Formula, Symmetry, System, experiment, Functional, Volume [Å³/atom]
Ta-Ir compound TaIr, Cmcm, -, TaIr (Pmma): volume = 15.47 Å³/atom (diffraction), r2SCAN+rVV10, 16.3
NbO4SeF, P21/c, -, -, r2SCAN+rVV10, 14.1
NbOF, Pmmm, -, -, DFT-r2SCAN, 18.1
Mn2NbAl, Fm-3m, -, -, DFT-PBEsol, 13.0
NbV2Se3 (niobium vanadium selenide), Cmcm, -, -, r2SCAN+rVV10, 18.6
hexagonal WN, P-6m2, -, volume = 10.23 Å³/atom (diffraction), DFT-r2SCAN, 10.2
PON, P1, -, -, DFT-r2SCAN, 15.7
CoSbO6P, P-1, -, -, r2SCAN+U+rVV10, 11.2
AlF (aluminum fluoride), P3, NM calculation, -, DFT-r2SCAN, 13.4
FeSi3 (iron silicide), P2/m, -, -, DFT-r2SCAN, 13.3
VMnH4 (vanadium manganese hydride), I41/amd, -, -, DFT-r2SCAN, 6.8
AcCuO3 (actinium copper oxide), Pm-3m, -, -, DFT-r2SCAN, 12.0
Sc2Sn3N4, R-3m, -, -, r2SCAN+rVV10, 15.2
ZrMoO5 (zirconium molybdenum oxide), P-1, -, -, r2SCAN+rVV10, 12.2
RuIrO3, P21/m, -, -, DFT-r2SCAN, 12.0
CaAgCuCl4 (calcium silver copper chloride), Pnma, -, -, DFT-r2SCAN, 25.0